DFT results

MgF2 (Pa-3) by DFT-LDA (remark: doubtful: it includes the strain energy of another functional's geometry) → E − E(Imma) -215.3 meV atom⁻¹
trigonal MgGe2PbO5 (P3m1, no. 156) by rVV10 → theoretical density 5.579 g/cm^3, average nearest-neighbour interatomic distance 2.121 angstrom, lattice parameter a 3.359 angstrom, cell parameter along the c axis 13.91 angstrom, mean Pb-site bond distance (CN = 6) 2.259 angstrom
L12 LiAl3 by DFT (PBEsol) → N(E) within ~0.2 eV of E_F 0.315 states/eV per atom, mean Fermi velocity ⟨v_F⟩ 11.95 10⁵ m/s
hexagonal MoSSe (P-6m2, no. 187), +2% equibiaxial strain in (0001), other strain components zero by MACE-MPA-0+D3(BJ) (machine-learned potential) (remark: without LO-TO splitting) → highest-frequency Γ mode without LO–TO splitting 448 1/cm [experiment: MoSSe (Janus 2H-type monolayer, P3m1): highest zone-centre phonon 441 cm⁻¹ (monolayer, 298 K, Raman)]
Ba2CaB2O6 (C2/m) by PBE+D4 → computed bandgap 4.2 eV
Ni2Ag3Cu2Ga (Pmmm), at 9 GPa by DFT (PBEsol) → DOS at E_F 0.267 states/eV per atom
tetragonal manganese distannide (I4/mcm, no. 140), -0.5% uniaxial deformation along [100] by PET-OMat-S (machine-learned potential) → cell volume per atom 19 Å^3/atom [experiment: unstrained MnSn2 (I4/mcm): volume 19.94 Å³/atom (157 K, diffraction)]
diamond-cubic Ge (Fd-3m) by r2SCAN+rVV10 → cell volume per atom 23 Å^3/atom [experiment: volume 22.64 Å³/atom (298 K, diffraction)]
hexagonal W4AlC3 (P63/mmc, no. 194) by DFT (PBE) → enthalpy of formation 0.1 eV/atom
fluorite-type cobalt disilicide by MACE-MPA-0 (machine-learned potential) → cell volume per atom 13 Å^3/atom [experiment: volume 12.87 Å³/atom (diffraction)]
GaAl3B4N8 (Pmm2) by DFT-LDA → average electron effective mass 0.73 m₀
germanium selenide, 2D form, +1.5% equibiaxial in-plane strain by DFT (PBEsol) → VBM depth below vacuum 4.5 eV